RuCoNi2 in R-3m by PET-OMat-S (machine-learned potential) => formation energy from the elements 0.13 eV atom⁻¹
orthorhombic ordered Ga0.2Al0.8As in Imm2, no. 44, +0.5% [001] uniaxial strain by LDA => calculated VBM–CBM gap 1.29 eV
δ-SnAu, at p = 1 GPa by LDA (VWN)+SOC => calculated VBM–CBM gap 0.00 eV [measured: SnAu (B8_1, P63/mmc) at ambient pressure: band gap 0 eV (a metal, no gap)]
NaNiO2 in P63/mmc by RPBE => density of states within about 0.2 eV of the Fermi energy 0.469 states/eV per atom, spin polarisation of the electronic states near the Fermi level 97.74 %, maximum site-projected spin moment 0.770 Bohr magnetons [measured: NaNiO2 (monoclinic Jahn-Teller distorted layered structure, C2/m): ordered moment 1 μB (powder, for Ni, neutron diffraction)]
tetragonal Ca4NSbBr2 in I-4m2, no. 119 by GLLB-SC (remark: doubtful) => hole eff. mass (directional harmonic avg.) 1.018 m_e
hexagonal VWS4 in P-6m2, no. 187, -0.5% [1-100] uniaxial strain by GGA-PBE => density of states within about 0.2 eV of the Fermi energy 0.280 states/eV per atom, spin polarisation of the electronic states near the Fermi level -39.67 %, maximum site-projected spin moment 0.799 Bohr magnetons
B2 AlTi in Pm-3m, no. 221 by GGA-PBE => density ρ 3.844 g/cm³, mean nearest-neighbor separation 2.759 Å, unit-cell edge length a 3.186 Å, closest interatomic contact involving aluminum 2.759 Å [measured: AlTi (P4/mmm): density 3.91 g/cm³]
rhombohedral NiCo4Si10 in R-3m, no. 166, (10-10) biaxial strain, ε = -4.5% by PET-OMat-S (machine-learned potential) => strain energy Es 46.45 meV/atom, mean in-plane normal stress in the tension-positive convention -12.42 GPa
monoclinic Al3GaAs3Sb in Cm, no. 8, strained +4.5% in shear between [001] and [010] by GFN1-xTB (tight binding) => strain energy Es 3.446 meV/atom, tangential stress 1.175 GPa
monoclinic LiSbSe2 in Cm, no. 8 by MACE-MPA-0+D3(BJ) (machine-learned potential) => lowest ω_opt(Γ) (< 0 if imaginary) 57.94 1/cm
Bi2Te3-type In2Te3, (0001) plane strained biaxially by +2.4%, remaining dimensions unchanged by PBE+D2 => density of states within about 0.2 eV of the Fermi energy 0.285 states/eV per atom
defect chalcopyrite In2CdTe4 by r²SCAN => arithmetic mean of the Voigt and Reuss shear moduli 14.05 GPa, Young's modulus (Voigt–Reuss–Hill average) 35.58 GPa, elastic stiffness coefficient c11 35.89 GPa, elastic stiffness coefficient c12 18.50 GPa, elastic stiffness coefficient c13 20.42 GPa